Q: What does r²SCAN give for Ag<sub>2</sub>BPPd<sub>6</sub> (R-3, #148)?
A: The average volume per atom is 15.2 Å3/atom.

Q: What does r²SCAN give for AuMnPd<sub>6</sub> (P4/mmm, #123)?
A: The average volume per atom is 15.2 Å3/atom.

Task: estimate the r²SCAN result for Ag<sub>2</sub>Al<sub>7</sub>CaLa<sub>2</sub> (R-3m, #166).
Answer: average volume per atom 20.9 Å3/atom

Task: estimate the r²SCAN+rVV10 result for FrYZnPo3 (Cmcm).
Answer: average volume per atom 38.6 Å3/atom

Q: What does r²SCAN give for CuKO<sub>8</sub>S<sub>2</sub> (C2/m, #12)?
A: The average volume per atom is 13.5 Å3/atom.

Q: What does r²SCAN give for Pt<sub>5</sub>Rh<sub>5</sub>Ru<sub>2</sub> (C2/m, #12)?
A: The average volume per atom is 14.4 Å3/atom.

Task: estimate the r²SCAN+rVV10 result for C<sub>16</sub>H<sub>13</sub>NO<sub>6</sub>W (P-1, #2).
Answer: average volume per atom 10.5 Å3/atom

Task: estimate the r²SCAN result for La<sub>2</sub>Pd<sub>5</sub>Zn (I4mm, #107).
Answer: average volume per atom 20.2 Å3/atom

Task: estimate the r²SCAN result for CaInSc (Pnma, #62).
Answer: average volume per atom 28.1 Å3/atom

Q: What does r²SCAN give for K8Na3Tl13 (R-3m)?
A: The average volume per atom is 34.8 Å3/atom.

Q: What does r²SCAN+rVV10 give for LaSb<sub>2</sub>Y<sub>2</sub> (P4/mbm, #127)?
A: The average volume per atom is 29.3 Å3/atom.

Q: What does r²SCAN+U give for CdCr<sub>2</sub>O<sub>6</sub>Sn (R3, #146)?
A: The average volume per atom is 11.1 Å3/atom.

Task: estimate the r²SCAN result for O<sub>9</sub>Rh<sub>2</sub>Sr<sub>4</sub>Zr (P321, #150).
Answer: average volume per atom 13.8 Å3/atom

Q: What does r²SCAN give for AsCoRh (F-43m, #216)?
A: The average volume per atom is 14.4 Å3/atom.
Experimentally, AsCoRh (Pnma) has a volume of 12.99 Å³/atom (diffraction).

Q: What does r²SCAN+rVV10 give for FRbSeTl<sub>2</sub> (P2<sub>1</sub>/m, #11)?
A: The average volume per atom is 29.3 Å3/atom.

Q: What does r²SCAN give for CaGa<sub>11</sub>Pd (C2/m, #12)?
A: The average volume per atom is 18.4 Å3/atom.